Simulation summary

According to HSE06, a neutral vacancy on the selenium sublattice ($\mathrm{V_{Se}}$) (site 5 of 5) in Cd$_{5}$HgSe$_{5}$Te [#8] (36-atom supercell) has a computed largest E$_{g}$ near the Fermi energy of 1.573 eV and a computed E$_{gap}$ (HOMO-LUMO) of 1.573 eV.
At the HSE12s level, Sb substituting for B in CuBS2 [I-42d] (1 in 8) shows a computed largest E$_{g}$ near the Fermi energy of 1.481 eV and a computed E$_{gap}$ (HOMO-LUMO) of 1.481 eV. In the lab, CuBS2 (I-42d) shows an optical gap of 3.61 eV (at an unstated temperature, by diffuse reflectance, on a powder).